compound; symmetry; case; measured; method; remark; computed band gap [eV]
ordered PbSe₀.₅Te₀.₅(100); I4₁/amd; 15.7 Å film; bulk PbSe0.5Te0.5 (alloy, Fm-3m): band gap = 0.3 eV (300 K, optical gap); BLYP; -; 0.64
Sc₆N₅(110); C2/m; 9.1 Å film; -; PBEsol; -; 0.00
CuFe₂S₃(010); Pnma; 4.8 Å film; -; HSE06; doubtful; 0.48
Pt₃AgCu₄; Pmm2; -; -; HSE06; -; 0.00
MgS₂; Pa-3; -; -; r2SCAN; -; 2.85
Mg₂Rh; Cmcm; -; -; HSE06; -; 0.00
Cd₂HgS₂Se; Cmc2₁; -; -; HISS; -; 1.77
Pt2Ag; -; (11-20) film, about 12 Å thick ({110} on the underlying cubic axes); -; rev-vdW-DF2; -; 0.00
Ti₃RhPt₂; -; (110)-oriented film, about 8 Å thick ({110} on the underlying tetragonal axes), with Pd for the outermost Pt; -; HISS; -; 0.00
Fe₃Si₄(010); C2/m; 3.6 Å film; -; HSE06; -; 0.00
Ag₆Al; -; (101)-oriented film, about 9 Å thick ({771} on the underlying cubic axes), with Zn for the outermost Ag; -; HISS; -; 0.00
Cs₂TlSb(100); Imm2; 13.8 Å film; -; HISS+SOC; -; 0.73
OsSi₂(110); Cmce; 9.5 Å film; bulk OsSi2 (Cmce): band gap = 1.4 eV (approximate, from intrinsic conduction, high-temperature resistivity); r2SCAN+rVV10; -; 0.00
LaYRuCu; -; (110)-oriented film, about 7 Å thick, with Au for the outermost Cu; -; HSE06; -; 0.00
Fe₃As(0001); P6₃/mmc; 4.2 Å film; -; BEEF-vdW; -; 0.00
ScTeSe; Cmcm; (010) surface, 21.7 Å film; -; r2SCAN; -; 0.00
Al2AsSb; P3m1; (11-20) surface, 4.2 Å film; -; PBEsol; -; 1.68
YCuSTe; P21/c; -; -; HSE06; -; 1.18
Ag2TeS2Se; Cmc21; (010) surface, 12.6 Å film; -; optB88-vdW; -; 1.33
Ta₃V₃Si₂; R32; -; -; LDA; -; 0.00
Rb2MgHF3; -; (100) film, about 10 Å thick ({100} on the underlying tetragonal axes), with Tl for the outermost Rb; -; PBEsol; -; 2.33
NaLuO₂; I4₁/amd; -; -; r2SCAN; -; 4.60
AgCu₇; I4/mmm; -; -; HSE06; -; 0.00
Hf3SnSe8; P2/m; sheet, 1 layer; -; HISS; -; 0.92
BaMo₂F₈; Immm; -; -; PBEsol; not the ground state; 0.98
KYSiS₄; P2₁; -; -; GW (G0W0@r2SCAN); -; 4.66
MnFe₂Co₂; Fmmm; -; -; PBEsol+DMFT; -; 0.00
Ru₅PtAg₄Cu₄; P-1; -; -; HSEsol; -; 0.00
Y4HfRh5; P4/mmm; -; -; HSE06; -; 0.00
VW(001); Imma; 13.0 Å film; -; r2SCAN; -; 0.00
InGaTe; P3m1; -; -; HSE06; -; 0.00
Fe₂PtNi(100); I4/mmm; 7.3 Å film; -; r2SCAN+rVV10; -; 0.00